* CaC2-II (C2/c): r2SCAN volume 16.1 Å³/atom; vs experiment: CaC2 (P-1): volume 16.32 Å³/atom (diffraction)